First-principles data

Crystal	Space group	System	expt.	Method	Remark	Result
Rb3OI	Pm-3m	-	-	HSE06 hybrid DFT	-	calculated lowest direct bandgap 1.727 eV
Lu2O2Te	P-3m1	-0.5% biaxial strain in the (10-10) plane	-	DFT (PBEsol)	-	calculated lowest direct bandgap 0.340 eV
CsPN2	Fd-3m	-	-	MN12-SX	-	calculated lowest direct bandgap 4.616 eV
BaSrSeTe	R3m	-	-	HISS	-	calculated lowest direct bandgap 3.259 eV
YTaN2O	Fmm2	-	YTaN2O (alloy, Pnma): band gap = 2.1 eV (diffuse reflectance)	B3PW91	-	calculated lowest direct bandgap 3.203 eV
AgGaCl3Br	P1	+2% uniaxial strain along [100]	-	r²SCAN+D3(BJ)	-	calculated lowest direct bandgap 3.735 eV
Mg3Zn2O5	R-3m	-	-	r2SCAN meta-GGA	-	calculated lowest direct bandgap 3.639 eV
InGa3P3Sb	P3m1	+1.6% biaxial strain in the (11-20) plane	-	HSEsol+SOC	doubtful: the gap is so narrow that the bands may be crossed or inverted	calculated lowest direct bandgap 0.096 eV
ScAlN2	R3m	-	-	GW (G0W0 from PBE)	-	calculated lowest direct bandgap 4.280 eV
Sn3SeS5	R3	-2.25% uniaxial strain along [11-20]	-	DSH	-	calculated lowest direct bandgap 2.447 eV
Be4SO3	Amm2	+2% biaxial strain in the (001) plane, other dimensions held	-	HISS	-	calculated lowest direct bandgap 4.941 eV
BaHBrCl	Pm	-0.5% biaxial strain in the (001) plane	-	HSE06 hybrid DFT	-	calculated lowest direct bandgap 6.381 eV
Cs2SrCdBr6	Fm-3m	-	-	HSE06 hybrid DFT	-	calculated lowest direct bandgap 4.256 eV
BeCd3S4	P-43m	+1% biaxial strain in the (001) plane, other dimensions held	-	M08-HX	-	calculated lowest direct bandgap 4.780 eV
SrTe	P63/mmc	at 3 GPa	SrTe (Fm-3m) at ambient pressure: smallest direct gap = 3.6 eV (optical spectroscopy)	optB88-vdW	-	calculated lowest direct bandgap 2.015 eV
NaScBi2O6	R3	-3% biaxial strain in the (0001) plane	-	HSE06 hybrid DFT	-	calculated lowest direct bandgap 2.060 eV
KRbMg3GeP4	P2	+2.4% uniaxial strain along [001], other dimensions held	-	HSE06 hybrid DFT	-	calculated lowest direct bandgap 1.998 eV; total energy per atom referenced to zero strain 1.507 meV per atom; σ_uniaxial (tensile > 0) 0.762 GPa
M-YNbO4	-	-	band gap = 4.1 eV	DFT-LDA	-	calculated lowest direct bandgap 3.684 eV
TaIrSn	F-43m	-	smallest direct gap = 2.4 eV (powder, diffuse reflectance)	HSE06 hybrid DFT	-	calculated lowest direct bandgap 2.333 eV
As3AlN4	R3m	-	-	HISS	doubtful: it relaxed to a cell whose proportions differ from the given one's by over 8%	calculated lowest direct bandgap 1.480 eV
ScAl2N3	I-4m2	at 5 GPa	-	DFT (PBEsol)	-	calculated lowest direct bandgap 2.374 eV
cubic BaZrO3	Pm-3m	-	smallest direct gap = 4.89 eV (cubic perovskite, UV-visible transmittance)	B3PW91	-	calculated lowest direct bandgap 5.210 eV
InGa2N3	Imm2	-	-	r2SCAN meta-GGA	-	calculated lowest direct bandgap 1.064 eV
BSi2P	I-42d	-1.2% uniaxial strain along [100]	-	DFT (PBEsol)	doubtful: the gap is so narrow that the bands may be crossed or inverted	calculated lowest direct bandgap 0.179 eV